crystal	symmetry	system	functional	remark	result	expt.
Ga2TeSe	-	two-dimensional crystal	HSE	-	computed band-gap energy 2.08 eV	-
Ba4GeBr10	No. 87	-	HSE	-	enthalpy of formation -2.07 eV/atom	-
In3P2Sb	No. 157	-	r²SCAN	-	density 5.106 g/cc; average distance from each atom to its closest neighbor 2.598 angstrom; unit-cell edge length a 7.472 angstrom; cell parameter along the c axis 7.105 angstrom; mean distance d_avg of the 4 nearest atoms from the P site 2.588 angstrom	-
BaLaTi2N5	No. 123	-	r²SCAN	-	density 5.702 g/cc; average distance from each atom to its closest neighbor 2.146 angstrom; unit-cell edge length a 3.976 angstrom; cell parameter along the c axis 8.141 angstrom; mean distance d_avg of the 2 nearest atoms from the N site 2.019 angstrom	-
wurtzite MnTe	-	(10-10) biaxial strain, ε = -1%	GGA-PBEsol	not the ground state	cell parameter along the c axis 7.143 angstrom; density 4.989 g/cc; average distance from each atom to its closest neighbor 2.701 angstrom; shortest Te–neighbor distance in the first coordination shell 2.701 angstrom; maximum first-shell Te–neighbour separation r_max 2.705 angstrom; out-of-plane strain normal to (10-10) 1.236 %	unstrained MnTe (hexagonal, P63/mmc): density = 6 g/cm³ (298 K); unstrained MnTe (wurtzite, P63mc): a = 4.48, c = 7.32 Å (298 K)
C2N2S2Se	No. 62	under an applied pressure of 0.5 GPa	PET-OMat-S+D3(BJ) (machine-learned potential)	-	average volume per atom 18.3 Å³/atom	C2N2S2Se (Pnma) at ambient pressure: volume = 20.39 Å³/atom (diffraction)
Sc3HfCo4	Pmmm	-0.75% biaxial strain in the (001) plane	r²SCAN	-	net magnetization 0.20 μB/atom	-
ZrHfN2	No. 156	-	r²SCAN	-	density of states within about 0.4 eV of the Fermi energy 0.291 states/eV per atom	-
Y4IrS3	Cmmm	-	TM	doubtful: it includes the strain energy of another functional's geometry	enthalpy of formation -1.73 eV/atom	-
YLuLa2O6	P-3m1	-	SCAN	doubtful	harmonic mean of the directional hole effective masses 5.349 m₀	-
Cr3GaC2	No. 194	-	r²SCAN	-	density of states within about 0.4 eV of the Fermi energy 0.448 states/eV per atom; spin polarization near the Fermi level 44.31 %; shear modulus (VRH average) 112.3 GPa; E_Hill 279.1 GPa; elastic stiffness c11 347.2 GPa; elastic stiffness c12 117.3 GPa	-
TiNbNi2Zn2	No. 164	-	SevenNet-l3i5 (machine-learned potential)	-	enthalpy of formation -0.29 eV/atom	-